{"compound": "RhPtCd4", "space_group": "I4/mmm", "method": "PBE", "mean atomic volume [Å3/atom]": 22.0}
{"compound": "NbAs", "space_group": "I4_1md, No. 109", "system": "+2.4% biaxial strain parallel to (001)", "method": "PBE", "mean atomic volume [Å3/atom]": 18.2, "expt.": "unstrained NbAs (I41md): volume = 17.39 Å³/atom (diffraction)"}
{"compound": "MoSeTe", "space_group": "P-6m2, No. 187", "method": "r2SCAN+rVV10", "remark": "doubtful", "hole effective mass (harmonic mean over directions) [mₑ]": 0.868}
{"compound": "MnCoGa2", "space_group": "Fm-3m", "method": "MACE-MPA-0 (machine-learned potential)", "mean atomic volume [Å3/atom]": 12.9, "expt.": "volume = 12.47 Å³/atom (diffraction)"}
{"compound": "In3P2As", "space_group": "Imm2", "system": "+1.5% uniaxial strain along [100]", "method": "PBE", "mean atomic volume [Å3/atom]": 27.6}
{"compound": "V2Se5", "space_group": "Pbam, No. 55", "system": "external pressure of 3 GPa", "method": "LDA", "density of states within about 0.4 eV of the Fermi energy [states/eV per atom]": 0.841, "spin polarisation in the vicinity of the Fermi level [%]": 0.18, "largest single-site spin moment (m_max) [μB]": 0.027}
{"compound": "PtGeSeTe", "space_group": "R3m, No. 160", "method": "MACE-MPA-0 (machine-learned potential)", "remark": "without LO-TO splitting", "top zone-centre optical mode [cm⁻¹]": 149}
{"compound": "PtWSe4", "space_group": "P3m1, No. 156", "method": "TPSS", "remark": "doubtful", "density of states within about 0.2 eV of the Fermi energy [states/eV per atom]": 0.189}
{"compound": "AlB2N3", "space_group": "P6_3/mmc, No. 194", "system": "external pressure of 1.5 GPa", "method": "PBEsol+D3(BJ)", "CBM effective mass [mₑ]": 0.58}
{"compound": "Sc2Se2Te", "system": "isolated sheet, biaxial in-plane strain ε = +3.6%", "method": "r2SCAN", "CBM effective mass [mₑ]": 1.26}
{"compound": "InCu3O2", "space_group": "R-3m, No. 166", "system": "+3.6% biaxial strain parallel to (0001), zero out-of-plane strain", "method": "CHGNet 0.3.0 (machine-learned potential)", "min. optical phonon freq. at Γ (imag. as negative) [cm⁻¹]": -58.78}
{"compound": "TiSnS2Se2", "system": "sheet, on the lattice of HfSnS2Se2", "method": "r2SCAN", "⟨dNN⟩ [Å]": 2.561, "separation of the outermost nuclei along the surface normal [Å]": 3.103, "average Ti-site bond length (6 nearest neighbors) [Å]": 2.534}